[v2-sregTM] WTaCr₂N₄ (space group P3m1): density of states within about 0.4 eV of the Fermi level = 0.528 states/eV per atom
[r2SCAN+SOC] In₃CdZn₂Ba₆ (space group Immm): density of states within about 0.4 eV of the Fermi level = 0.744 states/eV per atom
[TM] SnCrCs₄Br₁₂ (space group R3̄m): density of states within about 0.4 eV of the Fermi level = 0.861 states/eV per atom, spin polarisation near the Fermi level = 26.54 %, largest spin moment on one atom = 2.475 μB
[GGA-PBEsol] Ga₁₀Ni₂NbTaTi₂ (space group I4/mmm), on the lattice of Ti2TaNbNi2Al10: density of states within about 0.4 eV of the Fermi level = 0.698 states/eV per atom
[r²SCAN] CrGeAl₂ (space group I4/mmm), at 20 GPa: density of states within about 0.4 eV of the Fermi level = 0.415 states/eV per atom, largest spin moment on one atom = 2.141 μB
[vdW-DF-C09] Al₆CuTi₂Pt₃ (space group Cmmm): density of states within about 0.4 eV of the Fermi level = 0.489 states/eV per atom
[optB88-vdW] AlCu₆Ti₅ (space group Immm): density of states within about 0.4 eV of the Fermi level = 0.932 states/eV per atom, spin polarisation near the Fermi level = 7.20 %, largest spin moment on one atom = 0.828 μB
[r²SCAN] Al₁₀NiCo₃Ti₂ (space group Amm2), +1.6% uniaxial strain along [010], other dimensions held: density of states within about 0.4 eV of the Fermi level = 0.431 states/eV per atom, energy relative to the unstrained cell = 3.124 meV/atom, uniaxial stress, positive in tension = 4.394 GPa
[r²SCAN] CoMnGe (space group Pnma): density of states within about 0.4 eV of the Fermi level = 0.316 states/eV per atom, spin polarisation near the Fermi level = 14.95 %, largest spin moment on one atom = 3.572 μB [observed: ordered moment 3.54 μB (for Mn, 1.2 K, neutron powder diffraction)]
[GGA-PBEsol] MoNi9As2 (space group P4/mmm), +3.6% biaxial strain in the (110) plane, other dimensions held: density of states within about 0.4 eV of the Fermi level = 1.090 states/eV per atom, energy relative to the unstrained cell = 38.04 meV/atom, mean in-plane stress, positive in tension = 13.84 GPa
[SG4] Hf6ZrTiN2 (space group P4/mmm), P4/mmm order with 33% unlike pairs: density of states within about 0.4 eV of the Fermi level = 0.886 states/eV per atom
[r²SCAN] Fe₁₃Ge₃ (space group Pm3̄m), +1.5% uniaxial strain along [110]: density of states within about 0.4 eV of the Fermi level = 0.629 states/eV per atom, spin polarisation near the Fermi level = -44.09 %, largest spin moment on one atom = 2.889 μB, energy relative to the unstrained cell = -0.072 meV/atom, uniaxial stress, positive in tension = 0.692 GPa